Calculations on zincblende GaN (+1.6% [110] uniaxial strain) with HSE06+BSE yield a RI at 589 nm (incl. excitons) of 2.579. In experiments on unstrained GaN (zincblende, F-43m), the refractive index is 2.25 (at 1550 nm).

With GGA-PBEsol, we obtain for CaSnO₃ (P4/mbm, tetragonal) a formation energy from the elements of -2.30 eV/atom.

Calculations on TaWCo3Ni3 (Amm2) with r²SCAN yield a formation energy from the elements of -0.09 eV/atom.

With HSE06+D3, we obtain for C4H12Br4CuN2 (C2/c) (at 6 GPa) a distance from N to its farthest first-shell neighbor of 1.031 Å and a ΔV/V of -20.87 %.

Calculations on C₂H₂N₆O₄ (P2₁/c, monoclinic) (at 2 gigapascals) with EV93 yield a theoretical energy band gap of 3.11 eV.

Calculations on GeBi₂Te₄ (R3m, rhombohedral) (ordered R3m structure with 30% unlike-atom pairs) with r2SCAN+rVV10 yield a ΔE relative to the R3̄m ordered structure (40% unlike pairs) of 6.903 meV per atom.

With HSE06@PBE, we obtain for Ag₂AlGaSe₄ (I4̄, tetragonal) (+1.6% biaxial strain in (001), no Poisson relaxation) a theoretical energy band gap of 1.69 eV.

Calculations on Na₃ClBr₂ (P3̄m1, trigonal) with HSEsol+SOC yield a compression modulus of 24 GPa.

Calculations on V₉MoW (Cm, monoclinic) (at 1.5 gigapascals) with r²SCAN yield an average DOS within approximately ±0.4 eV of the Fermi level of 1.311 states/eV per atom.

Calculations on SbSe (Imm2, orthorhombic) (under biaxial strain of -1.5% in the (010) plane) with LAK yield an average DOS within approximately ±0.2 eV of the Fermi level of 0.047 states/eV per atom.

With LDA, we obtain for C₄H₁₀Se (P1, triclinic) a hole conductivity effective mass (directional harmonic mean) of 3.622 m₀.

With GGA-PBEsol, we obtain for Ti₈Ir (I4/mmm, tetragonal) a volume of 15.9 Å³/atom.

With r²SCAN, we obtain for SrPbZr₃O₈ (Cm, monoclinic) a theoretical energy band gap of 3.87 eV.

With B3PW91, we obtain for C₂H₁₂In₂N₂ (P2₁/c, monoclinic) a theoretical energy band gap of 5.59 eV.

With GGA-PBEsol, we obtain for FeSbSe (P21/c) (-2.4% biaxial strain in the (001) plane) (remark: doubtful) a hole conductivity effective mass (directional harmonic mean) of 0.706 m₀.

Calculations on InSbF₆ (C2/m, monoclinic) with r²SCAN (remark: doubtful) yield an effective mass of electrons of 0.59 m₀.

With r²SCAN, we obtain for L12 Mn3Ge (Pm-3m) (+0.8% biaxial strain in the (111) plane) (remark: doubtful) an average DOS within approximately ±0.2 eV of the Fermi level of 0.658 states/eV per atom.

With PBEsol+DMFT, we obtain for Nb₅Si₃ (I4/mcm, tetragonal) a largest paramagnetic-state d-shell local moment at long times of 0.078 μ_B, a largest instantaneous d-electron local moment of 1.722 μ_B and a quasiparticle mass renormalisation of 1.095.

Calculations on Ni2SbPO8 (Imm2) with LDA yield an average DOS within approximately ±0.4 eV of the Fermi level of 0.346 states/eV per atom, a spin polarization near the Fermi level of -9.49 % and a largest atomic spin magnetic moment of 0.805 μ_B.

Calculations on SnGeP4Te8 (C2/m) (on the lattice of SnGeAs4Te8) with HSE (remark: doubtful: a control may not isolate what it is meant to, or may not be quite as described) yield a theoretical energy band gap of 0.38 eV.

With r²SCAN, we obtain for Nb2TiN3 (Immm) a theoretical energy band gap of 0.00 eV.

With HSE, we obtain for SrNiPdGeSi (Pma2, orthorhombic) a theoretical energy band gap of 0.00 eV.

Calculations on CoAl₃ (P6₃/mmc, hexagonal) (+1.5% [0001] uniaxial strain) with r²SCAN yield a theoretical energy band gap of 0.00 eV.

Calculations on Ba₃Sr₂CaPd₃Ag₃ (C2, monoclinic) (under biaxial strain of -2% in the (100) plane) with GGA-PBEsol yield an average DOS within approximately ±0.4 eV of the Fermi level of 0.513 states/eV per atom, a strain-induced change in total energy of 5.087 meV per atom and a ⟨σ∥⟩ (tension positive) of -1.458 GPa.

Calculations on MoMn₃Se₄ (P4̄3m, cubic) with MACE-MPA-0 (machine-learned potential) yield a speed of sound (longitudinal, polycrystalline) of 2.301 km s⁻¹, a shear sound speed (polycrystalline) of 1.148 km s⁻¹ and a Debye temperature (elastic) of 135.1 K.

With r²SCAN, we obtain for Sr3GeO (Pnma) (+1.2% uniaxial strain along [010]) a volume of 26.1 Å³/atom. Measurements on unstrained Sr3GeO (Pnma) find a volume of 25.73 Å³/atom (diffraction).

With HSE06+D3(BJ), we obtain for C₄H₆ (C2/m, monoclinic) (under biaxial strain of -2.25% in the (001) plane) (remark: doubtful) a hole conductivity effective mass (directional harmonic mean) of 1.172 m₀.

With GFN1-xTB (tight binding), we obtain for In₄NP₂As (P4̄m2, tetragonal) (ordered Pmm2 structure with 57% unlike-atom pairs) a volume of 24.3 Å³/atom.

Calculations on Ta₇Ni (I4/mmm, tetragonal) (at 3 gigapascals) with r²SCAN yield a theoretical energy band gap of 0.00 eV.

Calculations on Ti₃VCrN₅ (R3m, rhombohedral) with r²SCAN (remark: doubtful) yield a volume of 9.3 Å³/atom.

Calculations on Ag7Cu (C2/m) with PET-OMAD-S (machine-learned potential) yield a Debye temperature (elastic) of 249.2 K.

Calculations on LuPdAl (Pnma, orthorhombic) (-3% [001] uniaxial strain) with HISS yield an average DOS within approximately ±0.4 eV of the Fermi level of 0.320 states/eV per atom, a strain-induced change in total energy of 4.479 meV per atom and a uniaxial stress σ (positive in tension) of -2.608 GPa.